Calculated properties

Q: What does HSE06@PBE give for MgGeO$_{3}$ (R$\bar{3}$c, no. 167)?
A: The calculated direct gap E$_{g}$,dir is 4.354 eV.
Measurements on MgGeO3 (Pbca) find an optical gap of 5.68 eV (polycrystal, 295 K, diffuse reflectance).

Q: What does PBE0@PBE give for AlBP2 (P-4m2)?
A: The calculated direct gap E$_{g}$,dir is 2.096 eV.

Task: estimate the HSE06@PBE result for stishovite (SiO2) (P42/mnm) (-3.6% uniaxial strain along [110], other dimensions held).
Answer: calculated direct gap E$_{g}$,dir 7.973 eV
Measurements on unstrained SiO2 (P42/mnm) find an optical gap of 8.75 eV (single crystal, 290 K, optical absorption threshold).

Q: What does HSE give for KCaF$_{3}$ (Pm$\bar{3}$m, no. 221)?
A: The calculated direct gap E$_{g}$,dir is 8.553 eV.
In experiments on KCaF3 (Pnma), the band gap is 10.86 eV.

Task: estimate the HSEsol result for KScO$_{2}$ (R$\bar{3}$m, no. 166).
Answer: calculated direct gap E$_{g}$,dir 5.828 eV

Task: estimate the RPBE result for BeZnSeTe (R3m, no. 160) (uniaxial [0001] strain of +3%).
Answer: calculated direct gap E$_{g}$,dir 1.555 eV

Task: estimate the r²SCAN result for SiSn (Imm2, no. 44) (remark: doubtful: the gap is so narrow that the bands may be crossed or inverted).
Answer: calculated direct gap E$_{g}$,dir 0.371 eV

Task: estimate the DFT-LDA result for CaMg$_{2}$As$_{2}$ (P$\bar{3}$m1, no. 164).
Answer: calculated direct gap E$_{g}$,dir 1.444 eV

Q: What does GGA-PBEsol give for SnCN$_{2}$ (R$\bar{3}$m, no. 166)?
A: The calculated direct gap E$_{g}$,dir is 1.415 eV.

Q: What does HSE06@PBE give for lithium niobite (LiNbO$_{2}$) ((0001)-plane biaxial strain: +1.5%)?
A: The calculated direct gap E$_{g}$,dir is 2.327 eV.

Q: What does GGA-PBEsol give for sphalerite-type CdTe (uniaxial [110] strain of +0.8%)?
A: The calculated direct gap E$_{g}$,dir is 0.617 eV.
In the lab, unstrained CdTe (F-43m) shows a band gap of 1.44 eV (298 K).

Q: What does HSE give for anatase-type SnO2 (I41/amd)?
A: The calculated direct gap E$_{g}$,dir is 3.719 eV.
When SnO2 (rutile, P42/mnm) is measured, the band gap is 3.54 eV (298 K, direct).